Calculated properties

| crystal | space group | system | method | remark | result | measured |
|---|---|---|---|---|---|---|
| Ca4Sn2Se7S | Pm | - | r2SCAN meta-GGA | - | calculated bandgap 0.48 eV | - |
| LiBaSrCuO<sub>4</sub> | Pmmm | - | r2SCAN meta-GGA | - | directionally averaged hole effective mass (harmonic mean) 1.097 m_0; highest Gamma-point phonon wavenumber of the calculated cell 566.7 cm^-1; energy of mixing ΔE<sub>mix</sub> (reference states: LiSr<sub>2</sub>CuO<sub>4</sub> and LiBa<sub>2</sub>CuO<sub>4</sub>, both in space group P4/mmm) 14.21 meV per atom | - |
| MgLuScIn | F-43m | - | r2SCAN+rVV10 | - | volume per atom 23.3 Å³/atom | - |
| CrCoGe | P6<sub>3</sub>/mmc | - | HSE06 hybrid DFT | - | E<sub>form</sub> 0.02 eV atom⁻¹ | - |
| SnZrGe<sub>2</sub>O<sub>7</sub> | C2 | - | LAK | - | m<sub>e</sub>* 1.79 m_0 | - |
| VNi | Cmmm | - | DFT (PBEsol) | - | density 7.858 g/cm3; mean NN distance 2.447 Å; unit-cell parameter a 5.964 Å; b 6.262 Å; unit-cell parameter c 2.481 Å; ⟨d⟩ from the Ni site to its 13 NNs 2.609 Å | - |
| Al<sub>3</sub>PAsSb | Cm | - | r2SCAN meta-GGA | without LO-TO splitting | ω<sub>max</sub>(Γ) 421 cm^-1 | - |
| Si<sub>4</sub>GeSn<sub>3</sub> | Pmm2 | P = 2 GPa | DFT (PBEsol) | - | calculated bandgap 0.00 eV | - |
| B2 NiMn | Pm-3m | - | HISS | - | volume per atom 13.0 Å³/atom | volume 13.23 Å³/atom (diffraction) |
| InAl<sub>4</sub>PSb<sub>4</sub> | R3m | - | r2SCAN+SOC | - | volume per atom 28.6 Å³/atom | - |
| ScTeBr | C2/m | - | r2SCAN meta-GGA | doubtful: it includes the strain energy of another functional's geometry | E<sub>form</sub> -1.63 eV atom⁻¹ | - |
| Ti<sub>3</sub>AlB | Pm-3m | - | HSE12 | - | lowest optical-branch frequency at the BZ center (negative for an imaginary mode) 218.0 cm^-1 | - |
| NbIrSi | F-43m | - | DFT-LDA | - | bulk modulus B<sub>0</sub> 227 GPa | - |
| YPd<sub>2</sub>Ge<sub>2</sub> | I4/mmm | uniaxial [100] strain of -0.5% | r2SCAN meta-GGA | - | electronic DOS in a window of about ±0.2 eV centered on the Fermi energy 0.483 states/eV per atom; ΔE vs. the undeformed cell 0.217 meV per atom; stress along the uniaxial loading direction (positive for tension) -0.531 GPa | - |
| BaZnO<sub>2</sub> (barium zincate) | P3<sub>1</sub>21 | uniaxial [1-100] strain of -3% | r2SCAN meta-GGA | without LO-TO splitting | ω<sub>max</sub>(Γ) 645 cm^-1 | - |
| TaAu<sub>5</sub> | C2/m | P = 3 GPa | DFT-LDA | - | calculated bandgap 0.00 eV | - |
| InGa<sub>4</sub>AlSb<sub>6</sub> | P3m1 | uniaxial [11-20] strain of -1.5% | MACE-MPA-0 (machine-learned potential) | - | volume per atom 30.6 Å³/atom | - |
| TaIr<sub>2</sub>Cu | P4/mmm | - | DFT-LDA | - | E<sub>form</sub> -0.41 eV atom⁻¹ | - |
| Zr<sub>4</sub>BN<sub>3</sub> | Pm-3m | - | HSE06 hybrid DFT | - | calculated bandgap 0.00 eV | - |
| Ta<sub>4</sub>RhCu | Cmmm | - | HSE06 hybrid DFT | - | electronic DOS in a window of about ±0.2 eV centered on the Fermi energy 0.588 states/eV per atom | - |
| Ni<sub>5</sub>Ag | P4/mmm | - | r2SCAN meta-GGA | - | unit-cell parameter a 2.562 Å; unit-cell parameter c 10.66 Å; density 9.529 g/cm3; mean NN distance 2.453 Å | - |
| CsSnI<sub>3</sub> (cesium tin triiodide) | I4/mcm | - | MACE-MPA-0 (machine-learned potential) | without LO-TO splitting | ω<sub>max</sub>(Γ) 106 cm^-1 | - |
| Ca<sub>2</sub>Au | I4/mmm | - | SevenNet-0 (machine-learned potential) | - | bulk modulus B<sub>0</sub> 28 GPa | - |
| InGa<sub>4</sub>P<sub>3</sub>Sb<sub>2</sub> | R3m | +1.5% equibiaxial strain in (0001) | r2SCAN50 | - | calculated bandgap 2.28 eV | - |